Computed values

r2SCAN predicts that AuPdBa2 (P2_1/m) has an atomic volume of 32.3 Å3/atom.
r2SCAN predicts that a neutral O-site vacancy (v_O) in V2Si2O9 (P-3m1) has a total magnetic moment change ΔM upon vacancy formation of 2 μ_B.
PBEsol predicts that Si: silicon with 2 B and 1 N added, and 2 Si removed, in charge state −1, structure c48f7f has an energy relative to the starting structure of -0.46 eV.
PBE gives Ir2RhTh2Ba (Cmcm) a crystallographic density Dx of 11.73 g/cc, a cohesive energy of 6.54 eV/atom and a density of states at the Fermi level of 0.47 per eV per atom.
r2SCAN gives HfO2: polar orthorhombic HfO2 with 2 O, 1 Zr and 2 H added, and 1 Hf removed, in charge state +2, structure f0a382 an energy relative to the starting structure of -0.39 eV.
r2SCAN predicts that the (311) surface of AcPt2Si2 (C2/m) has a γ_surf of 1.20 J/m².
r²SCAN+rVV10 predicts that TlBiO8N2 (P2/c) has an enthalpy of formation of -0.66 eV/atom.
r2SCAN gives LiAlGeO4 (Imma) an atomic volume of 9.3 Å3/atom. Experiment gives LiAlGeO4 (R-3) a volume of 11.98 Å³/atom (diffraction).
r2SCAN gives the (10-12) face of PdLaAs (P6_3/mmc) a γ_surf of 0.99 J/m².
r2SCAN predicts that NiCeBC (P4/nmm) (remark: the magnetic order is undecided) has a maximum on-site magnetic moment of 0.20 μ_B, a magnetization of 0.08 T, a magnitude of the spin polarisation P at the Fermi energy of 43 % and a lowest energy among non-FM spin configurations, referenced to FM of 1 meV per magnetic atom.
r²SCAN+rVV10 gives the (110) surface of Nb (Im-3m) a γ_surf of 2.48 J/m². As measured, Nb (Im-3m) has a mean surface energy of 2.1 J/m² (high temperature, printed temperature unit doubtful).
r²SCAN+rVV10 gives Pd3CsTe2 (R-3m) (remark: the magnetic order is undecided) a net spin moment of 0.04 μ_B/atom.